Q: What does optB88-vdW give for rhombohedral Pb₃Nb₂O₈ in R3̄m?
A: The hole effective mass (harmonic mean over directions) is 0.929 m₀.

Q: What does r²SCAN give for monoclinic Sr₂MnO₃ in C2/c (ε_biax = +2% in the (001) plane, all other strains zero) (remark: not the ground state; doubtful)?
A: The hole effective mass (harmonic mean over directions) is 4.062 m₀.

Task: estimate the r²SCAN result for CsAgC2 in P42/mmc.
Answer: B_0 24 GPa

Q: What does r2SCAN-L give for trigonal Co₂Al₂Pb in P3̄m1?
A: The DOS near E_F (about ±0.2 eV) is 0.728 states/eV per atom.

Task: estimate the PET-OMAD-S (machine-learned potential) result for tetragonal LaAgTiO₄ in P4/nmm (P = 6 GPa).
Answer: volume 12.6 Å^3/atom
In experiments on LaAgTiO4 (P4/nmm) at ambient pressure, the volume is 13.31 Å³/atom (diffraction).

Q: What does HSE06+D3 give for triclinic C₁₂H₇NO₃ in P1̄ (P = 3 GPa)?
A: The longest C–X distance (X = first-shell neighbor) is 1.437 Å and the relative change in volume ΔV/V_0 is -14.06 %.

Q: What does GGA-PBEsol give for tetragonal Co₂MnAl₄ in I4mm (remark: not the ground state; doubtful)?
A: The B_0 is 143 GPa.

Task: estimate the GGA-PBEsol result for tetragonal Cs₂FeBrF₆ in I4/mmm (opposite spins on successive (110) layers).
Answer: magnetic moment 0.00 Bohr magnetons per atom

Q: What does GGA-PBEsol give for triclinic CsB₃S₅ in P1 (under uniaxial strain of -3% in the [100] direction)?
A: The calculated energy band gap is 2.33 eV.

Task: estimate the vdW-DF-cx result for tetragonal Mn₅In₂Al in I4/mmm.
Answer: DOS near E_F (about ±0.2 eV) 0.849 states/eV per atom, spin polarization P close to the Fermi level -1.21 % and largest local spin magnetic moment μ_spin 2.234 μB

Q: What does r²SCAN give for monoclinic SiCP₂ in P2/m?
A: The DOS near E_F (about ±0.4 eV) is 0.184 states/eV per atom.

Task: estimate the HSE result for tetragonal PdFeCl₄ in I4̄ (collinear uudd ordering).
Answer: largest local spin magnetic moment μ_spin 3.560 μB and total energy with respect to the ferromagnetically initialised state -2.355 meV per Fe atom